{"formula": "tetragonal perovskite strontium zirconium oxide", "case": "-1% uniaxial deformation along [110]", "xc": "rigid-ion Morse (force field)", "energy relative to the unstrained structure [meV per atom]": 1.400, "uniaxial stress (+ tensile, − compressive) [GPa]": -3.225}
{"formula": "beta-trisilicon tetranitride", "case": "initial space group P63/m", "xc": "vdW-DF-cx", "computed E_g (direct) [eV]": 4.311, "experiment": "Si3N4 (cubic spinel, Fd-3m): band gap 4.8 eV (powder, soft X-ray absorption and emission spectroscopy)"}
{"formula": "SrPbRu₂O₆ (strontium lead ruthenium oxide)", "sg": "No. 225", "case": "at the lattice parameters of SrCaRu₂O₆", "xc": "GGA-PBE", "remark": "doubtful", "magnetic moment [μ_B/atom]": 0.35}
{"formula": "YZnPO", "sg": "No. 166", "case": "+1.6% (101̄0) biaxial strain", "xc": "rSCAN", "computed E_gap [eV]": 1.37}
{"formula": "Al8C3N4", "sg": "R-3m", "case": "at 2.5 GPa", "xc": "GGA-PBE", "average volume per atom [Å³/atom]": 11.1, "experiment": "Al8C3N4 (R-3m) at ambient pressure: volume 10.93 Å³/atom (diffraction)"}
{"formula": "ZrGe₂Si₃N₈", "sg": "No. 6", "xc": "GGA-PBEsol", "one-third of the trace of the high-frequency dielectric tensor": 5.332}
{"formula": "SrCaO₂ (strontium calcium oxide)", "sg": "No. 62", "xc": "GGA-PBE", "directionally averaged hole effective mass (harmonic mean) [m_e]": 1.330}
{"formula": "Sc₂InN₃ (scandium indium nitride)", "sg": "No. 12", "case": "C2/m site ordering, fraction of unlike pairs = 50%", "xc": "GGA-PBE", "average volume per atom [Å³/atom]": 12.1}
{"formula": "AgAl₅Se₈ (silver aluminum selenide)", "sg": "No. 216", "case": "-4.5% (001) biaxial strain", "xc": "mBJ", "conduction-band effective mass [m_e]": 0.25}
{"formula": "K₂SnWO₆ (potassium tin tungsten oxide)", "sg": "No. 123", "xc": "PET-OMat-S (machine-learned potential)", "K_0 [GPa]": 136}
{"formula": "SnCuO₂ (tin copper oxide)", "sg": "No. 99", "xc": "DFT-LDA", "remark": "doubtful: it relaxed to a cell whose proportions differ from the given one's by over 8%", "density of states at the Fermi level [states/eV per atom]": 0.489, "mean magnitude of the group velocity on the Fermi surface [10⁵ m/s]": 3.327}
{"formula": "ScAlN₂ (scandium aluminum nitride)", "sg": "No. 12", "case": "-2% uniaxial deformation along [001]", "xc": "PET-OMat-S (machine-learned potential)", "energy relative to the unstrained structure [meV per atom]": 4.589, "uniaxial stress (+ tensile, − compressive) [GPa]": -7.362}